Calculated properties

| Compound | Symmetry | Case | measured | Functional | Remark | Result |
|---|---|---|---|---|---|---|
| NaH | Fm-3m | - | - | PET-OMAD-S (machine-learned potential) | - | isotropic shear modulus μ (Hill approximation) 18.23 GPa; polycrystalline Young's modulus (Hill) 42.99 GPa; elastic stiffness constant C11 45.46 GPa; elastic stiffness constant C12 10.75 GPa; elastic stiffness constant C44 18.84 GPa; Voigt-Reuss-Hill Poisson ratio ν_VRH 0.179 |
| Rb2CsCl3 | P-3m1 | - | - | PBEsol | - | Δn (ne − no) 0.001 |
| LaMg3 | Fm-3m | - | - | PBEsol | doubtful | ⟨vF⟩ 5.339 10⁵ m/s |
| MoWCSi | P3m1 | - | - | PBE+SOC | - | D(E) averaged from about 0.2 eV below to about 0.2 eV above EF 0.356 states/eV per atom; ⟨vF⟩ 4.181 10⁵ m/s |
| NaNCO | R3m | - | formation enthalpy = -405 kJ/mol, or -1.05 eV/atom (298.15 K, critically evaluated thermochemical data) | PBE | - | E_f -1.0 eV per atom |
| tetragonal rutile SnO2 | - | biaxial ε∥ = +1.5%, (001) plane | SnO2 (P42/mnm): band gap = 3.5 eV (n-type electrode) | HSE06 | - | calculated bandgap 2.5 eV |
| GaYN2 | P-4m2 | - | - | TPSS | - | V/N 15 Å³/atom |
| wurtzite AlN | P63mc | +3% biaxial strain in the (0001) plane | unstrained AlN (P63mc): C13 = 98.9 GPa (single crystal, ultrasonic pulse-echo), C33 = 388.5 GPa (single crystal, ultrasonic pulse-echo), C44 = 118 GPa, Poisson's ratio = 0.234 (ceramic, sample density 3.254 g/cm3) | PBEsol | - | elastic stiffness constant C13 98.94 GPa; elastic stiffness constant C33 267.2 GPa; elastic stiffness constant C44 120.8 GPa; strain energy Es 24.49 meV/atom; average in-plane normal stress (+ tensile, − compressive) 11.92 GPa; Voigt-Reuss-Hill Poisson ratio ν_VRH 0.225 |
| Na3As-type Li3P | - | - | - | PBE+D3 | - | electron effective mass m* 0.29 m₀ |
| Pd2CaAs2 | I4/mmm | - | - | PBEsol | - | bulk modulus B 101 GPa |
| Pb2SSe | P3m1 | - | PbS0.5Se0.5 (alloy, Fm-3m): band gap = 0.33 eV (300 K) | WC | - | calculated bandgap 0.3 eV |
| half-Heusler ScPdSb | F-43m | - | - | PBEsol | - | E_f -1.1 eV per atom |